## Hf3Al3C5 (P63/mmc, no. 194), at 2 GPa
PBE results
lattice constant a: 3.319 Å
lattice constant c: 27.38 Å
density: 8.604 g/cm³
mean distance to the nearest neighbour: 2.127 Å
shortest distance from C to its first shell of neighbours: 1.916 Å
longest distance from C to its first shell of neighbours: 2.347 Å

## rock-salt ZnO (Fm-3m), -2% biaxial strain in the (111) plane
PBE results
energy relative to the unstrained cell: 8.065 meV/atom
mean in-plane stress, positive in tension: -6.250 GPa

## ZrTiO4 (zirconium titanate) (I-4m2, no. 119)
GW (G0W0@PBE) results
computed smallest direct gap: 4.048 eV
expt.: ZrTiO4 (alloy, Pbcn): band gap = 3.65 eV (diffuse reflectance at room temperature)

## Sc2InAlN4 (R-3m), -1.2% biaxial strain in the (0001) plane
PBEsol results
computed band gap: 1.28 eV

## GeSiC2 (P-6m2, no. 187), -0.75% biaxial strain in the (0001) plane
MACE-MPA-0+D3(BJ) (machine-learned potential) results
remark: doubtful: it relaxed to a cell whose proportions differ from the given one's by over 8%
volume: 15.2 Å³ per atom

## AlGa2N3 (Imm2)
PBEsol results
transverse speed of sound in a polycrystal: 4.585 km/s
elastic Debye temperature: 680.8 K

## WMo3 (P2/m, no. 10), +3% biaxial strain in the (001) plane
PW91 results
density of states within about 0.2 eV of the Fermi level: 0.590 states/eV per atom

## InS (indium(II) sulfide) (I4/mcm, no. 140)
PBEsol results
formation energy: -0.45 eV per atom
expt.: InS (Pnnm): formation enthalpy = -33 kcal/mol (298 K)